Calculated properties

Crystal; Space group; System; experiment; Functional; Result
antifluorite Li6CoO4; -; -; a = 6.536, c = 4.654 Å; HSE06; "lattice constant a 6.496 Å; c lattice constant 4.615 Å"
trigonal scandium copper germanide (ScCuGe); P31m; Si replacing Ge (next to 3 Cu and 6 Sc), sublattice concentration 1/9; -; r²SCAN; "lattice constant a 6.487 Å; c lattice constant 3.960 Å; ⟨d_NN⟩ (dopant site, 9-fold coordination) 2.654 Å; change in cell volume per atom -0.412 %"
Au5Cu; Amm2; -; -; r²SCAN; "lattice constant a 4.718 Å; lattice parameter b 2.929 Å; c lattice constant 14.52 Å; ρ 17.35 g/cm³; mean nearest-neighbour distance 2.763 Å; minimum interatomic distance 2.724 Å"
cubic magnesium sulfide (MgS2); Pa-3; -; -; HSE06; "lattice constant a 6.091 Å; ρ 2.599 g/cm³; mean nearest-neighbour distance 2.243 Å; minimum interatomic distance 2.070 Å"
orthorhombic SbPS4; C222_1; Bi replacing Sb, sublattice concentration 1/8; -; r²SCAN; "lattice constant a 6.910 Å; lattice parameter b 9.288 Å; c lattice constant 9.949 Å; ⟨d_NN⟩ (dopant site, 4-fold coordination) 2.721 Å; change in cell volume per atom 0.248 %"
trigonal La3Ir2PtSn3 intermetallic; P31m; Bi replacing Sn, sublattice concentration 1/9; -; r²SCAN; "lattice constant a 7.609 Å; c lattice constant 4.215 Å; ⟨d_NN⟩ (dopant site, 4-fold coordination) 2.959 Å; change in cell volume per atom 0.770 %"
Y3PS2; P-3m1; -; -; r²SCAN; "lattice constant a 3.946 Å; c lattice constant 9.658 Å"
Sr4Ag; I4/m; -; -; r²SCAN; "lattice constant a 10.53 Å; c lattice constant 4.054 Å; ρ 3.385 g/cm³; mean nearest-neighbour distance 3.428 Å; minimum interatomic distance 3.428 Å"
MnCuGa intermetallic; -; (11-20) film, approximately 8 Å thick; -; PBEsol; "lattice constant a 2.660 Å; lattice parameter b 7.056 Å; mean nearest-neighbour distance 2.460 Å; thickness between the outermost atoms 6.441 Å"
tetragonal BaAuSn3 intermetallic; I4mm; -; a = 4.997, c = 11.111 Å (293 K, diffraction); r²SCAN; "lattice constant a 5.057 Å; c lattice constant 11.20 Å"
Ag7In2Ga2Sn; Cmmm; -; -; r²SCAN; "lattice constant a 5.791 Å; lattice parameter b 6.232 Å; c lattice constant 12.93 Å"
tetragonal Y8Ge5Sn; I-4; -; -; r²SCAN; "lattice constant a 8.949 Å; c lattice constant 8.887 Å"
HfTiSnS6; P3m1; -; -; r²SCAN+D3(BJ); "lattice constant a 3.574 Å; c lattice constant 17.52 Å"
orthorhombic Mg6Ir intermetallic; Cmcm; -; -; r²SCAN; "lattice constant a 8.373 Å; lattice parameter b 7.365 Å; c lattice constant 9.175 Å"
chalcopyrite CuInSe2; I-42d; Y replacing In, sublattice concentration 1/8; -; r²SCAN; "lattice constant a 5.819 Å; c lattice constant 11.74 Å; ⟨d_NN⟩ (dopant site, 4-fold coordination) 2.726 Å; change in cell volume per atom 1.039 %"
orthorhombic Mo3RuIrPt intermetallic; Amm2; -; -; r²SCAN; "lattice constant a 8.943 Å; lattice parameter b 2.763 Å; c lattice constant 14.44 Å"